Computed values

Task: estimate the r2SCAN result for a Mo dopant on a W site in tetragonal WFeCo<sub>2</sub> (space group P4/mmm) (substituted fraction x = 1/8).
Answer: a-axis lattice constant 3.529 Å, unit-cell parameter c 3.622 Å, average of the 12 shortest interatomic distances from the doping site 2.515 Å and per-atom volume change ΔV/V<sub>0</sub> -0.072 %

In the lab, BaSi2 (P4332) shows a = 6.715 Å (cubic SrSi2 type, metastable phase). In the lab, BaSi2 (orthorhombic BaSi2 type, Pnma) shows a density of 3.68 g/cm³.
Task: estimate the HSE06 result for SrSi2-type barium silicide.
Answer: a-axis lattice constant 6.711 Å, ρ<sub>calc</sub> 4.252 g cm⁻³, ⟨d<sub>NN</sub>⟩ 2.754 Å and average bond length from Si to its 3 closest atoms 2.442 Å

Q: What does r2SCAN give for tetragonal RuPtGa<sub>2</sub> (space group P4/mmm)?
A: The a-axis lattice constant is 4.198 Å and the unit-cell parameter c is 3.183 Å.

Task: estimate the r2SCAN+rVV10 result for rhombohedral GeTiSe<sub>3</sub> (space group R-3).
Answer: a-axis lattice constant 6.367 Å, unit-cell parameter c 19.46 Å, ρ<sub>calc</sub> 5.212 g cm⁻³, ⟨d<sub>NN</sub>⟩ 2.426 Å and average layer-to-layer distance 6.488 Å

Task: estimate the HSE06 result for orthorhombic Nb<sub>2</sub>SbO<sub>7</sub>F (space group Cmmm).
Answer: a-axis lattice constant 6.422 Å, b 10.70 Å, unit-cell parameter c 3.801 Å, ρ<sub>calc</sub> 5.577 g cm⁻³, ⟨d<sub>NN</sub>⟩ 1.955 Å and average bond length from Nb to its 7 closest atoms 2.023 Å

Q: What does r2SCAN give for SrPtGa (space group P-6m2)?
A: The a-axis lattice constant is 4.311 Å and the unit-cell parameter c is 4.535 Å.

Q: What does r2SCAN give for a Cd dopant on an In site (next to 3 As and 1 Sb) in rhombohedral ordered In<sub>0.75</sub>Ga<sub>0.25</sub>As<sub>0.25</sub>Sb<sub>0.75</sub> (space group R3m) (substituted fraction x = 1/12)?
A: The a-axis lattice constant is 4.466 Å, the unit-cell parameter c is 44.19 Å, the average of the 4 shortest interatomic distances from the doping site is 2.713 Å and the per-atom volume change ΔV/V<sub>0</sub> is -0.459 %.

In the lab, YI3 (R-3) shows a = 7.486, c = 20.88 Å (293 K, diffraction) and a density of 4.62 g/cm³ (trigonal).
Task: estimate the HSE06+D3 result for YI3 (space group R-3).
Answer: a-axis lattice constant 7.586 Å, unit-cell parameter c 21.56 Å, ρ<sub>calc</sub> 4.355 g cm⁻³, ⟨d<sub>NN</sub>⟩ 3.024 Å and average layer-to-layer distance 7.186 Å

Task: estimate the r2SCAN result for a Ta dopant on a Ge site in rutile germanium oxide (space group P4<sub>2</sub>/mnm) (substituted fraction x = 1/8).
Answer: a-axis lattice constant 4.450 Å, unit-cell parameter c 2.932 Å, average of the 6 shortest interatomic distances from the doping site 2.002 Å and per-atom volume change ΔV/V<sub>0</sub> 3.960 %

Q: What does r2SCAN give for a Sr dopant on a La site in orthorhombic BaLaCuSe<sub>3</sub> (space group Pnma) (substituted fraction x = 1/8)?
A: The a-axis lattice constant is 11.34 Å, the b is 4.295 Å, the unit-cell parameter c is 13.90 Å, the average of the 6 shortest interatomic distances from the doping site is 3.052 Å and the per-atom volume change ΔV/V<sub>0</sub> is 0.227 %.

Experimentally, LaScO3 (perovskite, Pnma) has a density of 5.786 g/cm³ (from unit-cell volume).
Task: estimate the HSE06 result for monoclinic lanthanum scandium oxide (LaScO<sub>3</sub>) (space group P2<sub>1</sub>/m).
Answer: a-axis lattice constant 6.137 Å, b 3.995 Å, unit-cell parameter c 6.774 Å, ρ<sub>calc</sub> 4.845 g cm⁻³, ⟨d<sub>NN</sub>⟩ 2.085 Å and conventional-cell β 106.9 degrees

Q: What does r2SCAN give for a La dopant on a Nb site (7-fold site) in tetragonal Nb<sub>5</sub>Se<sub>4</sub> (space group I4/m) (substituted fraction x = 1/15)?
A: The a-axis lattice constant is 10.05 Å, the unit-cell parameter c is 3.540 Å, the average of the 7 shortest interatomic distances from the doping site is 2.897 Å and the per-atom volume change ΔV/V<sub>0</sub> is 4.769 %.

Task: estimate the r2SCAN result for Fe2CoNi4 (space group I4/mmm).
Answer: a-axis lattice constant 2.470 Å, unit-cell parameter c 25.08 Å, ρ<sub>calc</sub> 8.801 g cm⁻³, ⟨d<sub>NN</sub>⟩ 2.463 Å and minimum nearest-neighbour distance 2.447 Å

Q: What does r2SCAN give for Ta substituting for Nb in a sheet of HfNb2Se6 (1 in 6)?
A: The a-axis lattice constant is 3.618 Å, the b is 18.83 Å and the relative change in area per atom is 0.908 %.

Task: estimate the r2SCAN result for an Ag dopant on a Cu site in tetragonal CuHg<sub>2</sub>GaTe<sub>4</sub> (space group I-42m) (substituted fraction x = 1/4).
Answer: a-axis lattice constant 6.310 Å, unit-cell parameter c 12.72 Å, average of the 4 shortest interatomic distances from the doping site 2.765 Å and per-atom volume change ΔV/V<sub>0</sub> 1.479 %

Task: estimate the r2SCAN result for PbCdZn2Se4 (space group I-4).
Answer: a-axis lattice constant 6.180 Å and unit-cell parameter c 11.63 Å

Q: What does r2SCAN give for orthorhombic Sr<sub>5</sub>Cu<sub>3</sub> (space group Fmmm)?
A: The a-axis lattice constant is 11.51 Å, the b is 11.52 Å and the unit-cell parameter c is 15.93 Å.

Task: estimate the PBEsol result for tetragonal ordered RhNiAs<sub>0.5</sub>P<sub>0.5</sub> (space group P4mm).
Answer: a-axis lattice constant 3.509 Å, unit-cell parameter c 5.986 Å, ρ<sub>calc</sub> 9.665 g cm⁻³, ⟨d<sub>NN</sub>⟩ 2.284 Å and mean Rh NN distance 2.299 Å

Q: What does r2SCAN give for Ge substituting for In (next to 2 N) in In4N3As (space group Pmm2) (1 in 16)?
A: The a-axis lattice constant is 3.713 Å, the b is 7.438 Å, the unit-cell parameter c is 5.207 Å, the average of the 2 shortest interatomic distances from the doping site is 1.968 Å and the per-atom volume change ΔV/V<sub>0</sub> is -1.055 %.

Q: What does r2SCAN give for orthorhombic Si<sub>4</sub>C<sub>3</sub>Ge (space group Amm2)?
A: The a-axis lattice constant is 3.206 Å, the b is 6.660 Å and the unit-cell parameter c is 9.445 Å.

Q: What does r2SCAN give for monoclinic Ba<sub>2</sub>N<sub>2</sub>F (space group C2/c)?
A: The a-axis lattice constant is 13.91 Å, the b is 4.180 Å, the unit-cell parameter c is 7.036 Å, the ρ<sub>calc</sub> is 5.391 g cm⁻³, the ⟨d<sub>NN</sub>⟩ is 2.085 Å and the conventional-cell β is 104.3 degrees.

Q: What does PBEsol give for Mn substituting for V (6-fold site) in Ti2V3C4 (space group C2/m) (1 in 9)?
A: The a-axis lattice constant is 9.708 Å, the b is 2.934 Å, the unit-cell parameter c is 7.216 Å, the average of the 6 shortest interatomic distances from the doping site is 2.072 Å and the per-atom volume change ΔV/V<sub>0</sub> is -0.376 %.

Q: What does r2SCAN give for Nb substituting for Hf in Hf2Si (space group I4/mcm) (1 in 16)?
A: The a-axis lattice constant is 6.528 Å, the unit-cell parameter c is 5.168 Å, the average of the 15 shortest interatomic distances from the doping site is 3.142 Å and the per-atom volume change ΔV/V<sub>0</sub> is -0.929 %.

Task: estimate the PBEsol result for a Hf dopant on a Sc site in tetragonal CaScSn<sub>6</sub> (space group P4/mmm) (substituted fraction x = 1/4).
Answer: a-axis lattice constant 4.647 Å, unit-cell parameter c 9.111 Å, average of the 12 shortest interatomic distances from the doping site 3.214 Å and per-atom volume change ΔV/V<sub>0</sub> -0.153 %

Task: estimate the r2SCAN result for a Cd dopant on a Sn site in cubic Ti<sub>3</sub>Sn (space group Pm-3m) (substituted fraction x = 1/8).
Answer: a-axis lattice constant 4.150 Å, average of the 12 shortest interatomic distances from the doping site 2.937 Å and per-atom volume change ΔV/V<sub>0</sub> -0.327 %

Q: What does r2SCAN give for a Ta dopant on a Ti site in tetragonal ordered Hf<sub>0.5</sub>Ti<sub>0.5</sub>IrCoZn (space group P-4m2) (substituted fraction x = 1/4)?
A: The a-axis lattice constant is 4.264 Å, the unit-cell parameter c is 6.109 Å, the average of the 8 shortest interatomic distances from the doping site is 2.597 Å and the per-atom volume change ΔV/V<sub>0</sub> is 0.724 %.

Q: What does r2SCAN give for monoclinic Hf<sub>6</sub>N<sub>5</sub> (space group C2/m)?
A: The a-axis lattice constant is 5.550 Å, the b is 9.580 Å, the unit-cell parameter c is 5.540 Å, the ρ<sub>calc</sub> is 13.66 g cm⁻³, the ⟨d<sub>NN</sub>⟩ is 2.225 Å and the conventional-cell β is 109.7 degrees.

Task: estimate the r2SCAN result for a P dopant on a Ge site (site 1 of 2) in tetragonal Si<sub>4</sub>CGe<sub>3</sub> (space group P-4m2) (substituted fraction x = 1/12).
Answer: a-axis lattice constant 3.698 Å, unit-cell parameter c 10.49 Å, average of the 4 shortest interatomic distances from the doping site 2.303 Å and per-atom volume change ΔV/V<sub>0</sub> -0.997 %

Q: What does r2SCAN give for cubic ordered Zr<sub>0.5</sub>Ti<sub>0.5</sub>Zn<sub>2</sub> (space group F-43m)?
A: The a-axis lattice constant is 7.220 Å.

In the lab, GdNi2 (Fd-3m) shows a = 7.206 Å.
Task: estimate the PBEsol result for GdNi2 (space group Fd-3m).
Answer: a-axis lattice constant 7.077 Å

Task: estimate the rVV10 result for an In dopant on a vanadium site in triclinic Hf<sub>2</sub>VTe<sub>6</sub> (space group P-1) (substituted fraction x = 1/4).
Answer: a-axis lattice constant 3.944 Å, b 8.268 Å, unit-cell parameter c 9.182 Å, average of the 6 shortest interatomic distances from the doping site 3.023 Å and per-atom volume change ΔV/V<sub>0</sub> 1.924 %

Task: estimate the r2SCAN result for a Bi dopant on a Pb site (site 2 of 3) in trigonal MgPb<sub>3</sub>Sn<sub>2</sub>Se<sub>6</sub> (space group P3m1) (16.7% Bi doping).
Answer: a-axis lattice constant 4.249 Å, unit-cell parameter c 20.98 Å, average of the 6 shortest interatomic distances from the doping site 2.978 Å and per-atom volume change ΔV/V<sub>0</sub> 0.298 %